The (010) surface plane of orthorhombic ordered Mg0.25Zn0.75O (space group Pmn2_1) was studied in r2SCAN, where its r2SCAN energy change on adsorption of CH4 without dissociation equals -0.19 eV.
Cs2UO4 (space group Pbam) was studied in r2SCAN+rVV10, where its density equals 6.46 g/cm^3, its decomposition energy ΔEd (compound minus competing phases) equals 67 meV/atom and its cohesive energy equals 5.53 eV per atom. In the lab, Cs2UO4 (tetragonal, I4/mmm) shows a density of 6.6 g/cm³ (298 K).
Within LDA, the (10-11) surface plane of γ-MoC (space group P-6m2) is found to have a surface energy γ of 3.94 J/m^2.
Within HSE06, tetragonal TiCu4S4 (space group I-42m) is found to have a volume per atom of 17.7 A^3/atom.
Within r2SCAN+rVV10, the (111) surface plane of cubic Ta3Hf (space group Fm-3m) is found to have a surface energy γ of 2.84 J/m^2.
orthorhombic ordered BeTe0.5Se0.5 (space group Cmmm) was studied in r2SCAN+rVV10, where its heat of formation equals -0.61 eV per atom.
Within r2SCAN, the (10-10) surface plane of D019 Co3W is found to have a surface energy γ of 2.71 J/m^2.
Within r2SCAN, orthorhombic NbZr2Si2 (space group Cmmm) is found to have a shear modulus of elasticity of 109 GPa and an elastic modulus of 266 GPa.
Within r2SCAN+U+rVV10, rhombohedral Ag2MnC2O6 (space group R-3) is found to have a volume per atom of 11.3 A^3/atom.
The (103) surface plane of orthorhombic Ni2Mn (space group Immm) was studied in r2SCAN, where its work function equals 4.41 eV.
orthorhombic Zr12CsSi12Te7Se5I (space group Amm2) was studied in r2SCAN, where its volume per atom equals 23.2 A^3/atom.
Within r2SCAN, Cs2SrF4 (space group Pbam) is found to have a heat of formation of -3.41 eV per atom.
Within HSE06, hexagonal ordered GeSe0.75S0.25 (space group P6_3mc) is found to have a calculated VBM–CBM gap of 0.35 eV. In the lab, GeSe0.75S0.25 (alloy, Pnma) shows a band gap of 1.27 eV (nanostructure, diffuse reflectance).
monoclinic Pb3O4 (space group P2_1/c) was studied in DD-r2SCANH with spin-orbit coupling, where its Eg^dir − Eg (DD-r2SCANH) equals 0.00 eV.
The (001) surface plane of triclinic Mo3NiF20 (space group P-1) was studied in HSE06, as a correction to r2SCAN+U+rVV10 (remark: about 0.7 eV less on a face of like energy), where its HSE06 ionization potential equals 10.53 eV and its electron affinity χ of the lowest-energy surface calculated with HSE06 equals 7.80 eV.
orthorhombic InBiO3 (space group Pnma) was studied in HSE06, where its calculated VBM–CBM gap equals 3.19 eV.